DFT results

Q: What does r2SCAN meta-GGA give for the (110) surface of CaB$_{6}$ (Pm$\bar{3}$m) (5.9 Å film)?
A: The surface formation energy is 3.05 J/m2.

Q: What does RPBE give for the (11$\bar{2}$0) surface of Ga$_{2}$AlN$_{3}$ (P3m1) (8.0 Å film) (remark: doubtful: it includes the strain energy of another functional's geometry)?
A: The surface formation energy is 1.68 J/m2.

Task: estimate the DFT (PBE) result for HfZrTi$_{2}$O$_{8}$ (C222).
Answer: maximum phonon frequency at Γ (simulation cell) 821.0 cm⁻¹

Q: What does optB88-vdW give for Ni on the In site in ordered In$_{0.5}$Ga$_{0.5}$Te (R$\bar{3}$m) (1 in 7) (remark: doubtful: it includes the strain energy of another functional's geometry)?
A: The energy of substitution is 0.66 eV.

Task: estimate the optB88-vdW result for the (0001) surface of Pt$_{2}$Si$_{3}$ (P6$_{3}$/mmc) (12.1 Å film).
Answer: N(E) within ~0.2 eV of E$_{F}$ 0.306 states/eV per atom

Q: What does DFT-LDA give for In on the Sn site (4-fold site) in Sn$_{2}$Si$_{4}$C$_{5}$Ge (Pm) (1 in 4)?
A: The N(E) within ~0.4 eV of E$_{F}$ is 0.103 states/eV per atom.

Q: What does DFT (PBEsol) give for Sc$_{4}$Al$_{3}$GaO$_{12}$ (R3)?
A: The mixing energy relative to ScAlO$_{3}$ and ScGaO$_{3}$ in the R32 structure is -0.051 meV atom⁻¹.

Q: What does DFT (PBE) give for a neutral In vacancy in ordered Mg$_{1.5}$Zn$_{0.5}$In (P$\bar{6}$2m) (36-atom cell)?
A: The N(E) within ~0.4 eV of E$_{F}$ is 0.413 states/eV per atom.

Task: estimate the r2SCAN+D3(BJ) result for Sb on the Se site (next to 2 Nb and 1 W) in NbW$_{2}$MoSe$_{8}$ (Pmm2) (12.5% Sb) (remark: doubtful: the average over energy may be far from the value at the Fermi level itself, and can even change the other way).
Answer: N(E) within ~0.4 eV of E$_{F}$ 0.242 states/eV per atom

Task: estimate the HSEsol result for ZnTeO$_{4}$ (Pnma).
Answer: calculated bandgap 2.67 eV

Q: What does DFT (PBEsol) give for the (010) surface of TaPtAl$_{2}$ (Pmc2$_{1}$) (11.3 Å film)?
A: The N(E) within ~0.2 eV of E$_{F}$ is 0.777 states/eV per atom.

Task: estimate the DFT (PBE) result for pyrite-type PdAs$_{2}$.
Answer: N(E) within ~0.4 eV of E$_{F}$ 0.287 states/eV per atom

Q: What does PET-MAD-S 1.6 (machine-learned potential) give for a neutral Ta vacancy (next to 2 Mo, 4 Ta and 2 W) in Ta$_{3}$WMo$_{2}$ (Amm2) (36-atom cell, from the pure elements)?
A: The defect formation energy is 3.43 eV.

Q: What does PBE+D3(BJ) give for Bi on the Nb site in NbS$_{2}$ (P6$_{3}$/mmc) (1 in 8)?
A: The unit-cell parameter a is 3.380 Å, the lattice parameter c is 11.49 Å, the avg. dopant–NN distance (6 neighbors) is 2.689 Å and the per-atom volume change ΔV/V$_{0}$ is 4.774 %.

Task: estimate the PBE+D3(BJ) result for a neutral Se vacancy (site 2 of 3) in ordered HfSe$_{1.5}$Te$_{0.5}$ (P3m1) (24-atom cell).
Answer: average displacement of first-nearest-neighbor atoms away from the defect site 0.017 Å and maximum displacement of a host atom from its unrelaxed position 0.037 Å

Measurements on In2S3 (R-3c) find a = 6.561, c = 17.57 Å (diffraction). Measurements on In2S3 (β, I41/amd) find a density of 4.63 g/cm³ (300 K).
Task: estimate the DFT (PBEsol) result for epsilon-In$_{2}$S$_{3}$.
Answer: unit-cell parameter a 6.566 Å, lattice parameter c 17.58 Å, calculated density 4.947 g/cm^3, mean nearest-neighbor separation 2.554 Å and shortest interatomic distance 2.554 Å

Q: What does DFT-LDA give for the (100) surface of IrPtGe2 (Pmn21) (5.5 Å film)?
A: The surface formation energy is 1.84 J/m2.

Task: estimate the DFT-LDA result for ordered Hf$_{0.75}$Zr$_{0.25}$N (Imm2).
Answer: unit-cell parameter a 3.111 Å, length of lattice vector b 10.73 Å, lattice parameter c 5.390 Å, calculated density 12.60 g/cm^3, mean nearest-neighbor separation 2.232 Å and shortest interatomic distance 2.227 Å

Q: What does PET-OMat-S (machine-learned potential) give for a sheet of W3Te4S2 (remark: doubtful: the cell and its end members may not have kept one structure)?
A: The ΔE$_{mix}$ vs. isostructural 2D WTe$_{2}$ and 2D WS$_{2}$ is 6.62 meV atom⁻¹.

In experiments on CrSBr (Pmmn), the ordered moment is 3.09 μB (orthorhombic FeOCl-type, for Cr, 1.8 K, neutron powder diffraction).
Q: What does DFT-LDA give for CrSBr (Pmmn)?
A: The maximum local spin moment is 3.215 Bohr magnetons.

Task: estimate the WC result for the (110) surface of L10 AuCu (P4/mmm) (10.0 Å film) (remark: doubtful: it includes the strain energy of another functional's geometry).
Answer: surface formation energy 1.44 J/m2

Q: What does vdW-DF2 give for the (100) surface of AgCuIn$_{4}$ (I422) (6.9 Å film)?
A: The N(E) within ~0.2 eV of E$_{F}$ is 0.429 states/eV per atom.

Q: What does PBE+D3 give for the neutral Si self-interstitial in GeSi$_{2}$O$_{6}$ (C2) (36-atom cell)?
A: The calculated max. energy gap near E$_{F}$ is 2.280 eV and the calculated energy separation between the highest filled and lowest empty states is 2.280 eV.

Task: estimate the DFT (PBE) result for In$_{4}$Ga$_{4}$P$_{2}$SbAs$_{5}$ (Fmm2).
Answer: calculated density 5.061 g/cm^3, mean nearest-neighbor separation 2.535 Å, unit-cell parameter a 8.420 Å, length of lattice vector b 8.424 Å, lattice parameter c 23.99 Å and mean bond length at the As site for 4-fold coordination 2.587 Å

As measured, Mg0.5Zn0.5O (alloy, P63mc) has a band gap of 4.5 eV (film).
Task: estimate the HSE06@PBE result for the (010) surface of ordered Mg$_{0.5}$Zn$_{0.5}$O (Pmc2$_{1}$) (11.4 Å film).
Answer: calculated bandgap 3.75 eV

Task: estimate the PBE+D3(BJ) result for a sheet of O1-CoO2 (P-3m1) (1 layer).
Answer: mean nearest-neighbor separation 1.878 Å, thickness excluding van der Waals radii 1.889 Å and unit-cell parameter a 2.812 Å

Task: estimate the DFT-LDA result for Ge on the P site (site 3 of 6) in In$_{3}$Ga$_{2}$AlP$_{6}$ (P3m1) (16.7% Ge).
Answer: calculated energy separation between the highest filled and lowest empty states 0.000 eV

Q: What does PBE+D3(BJ) give for ordered SnS$_{1.25}$Se$_{0.75}$ (Pm) (remark: doubtful)?
A: The orientationally averaged effective hole mass (harmonic average) is 0.442 m_e.

Task: estimate the r2SCAN+rVV10 result for Cr on the Mo site in MoRu (P$\bar{6}$m2) (1 in 18).
Answer: N(E) within ~0.4 eV of E$_{F}$ 0.903 states/eV per atom

Task: estimate the PET-OMat-S (machine-learned potential) result for CoAg (P6$_{3}$/mmc) (remark: without LO-TO splitting).
Answer: ω$_{max}$(Γ) 216 cm⁻¹

Task: estimate the DFT (PBEsol) result for Nb$_{3}$Al$_{8}$ (C2/m).
Answer: N(E) within ~0.4 eV of E$_{F}$ 0.426 states/eV per atom

Task: estimate the DFT (PBEsol) result for a neutral Te vacancy in ordered CdTe$_{0.5}$Se$_{0.5}$ (P$\bar{4}$m2) (32-atom cell).
Answer: calculated max. energy gap near E$_{F}$ 0.847 eV and calculated energy separation between the highest filled and lowest empty states 0.847 eV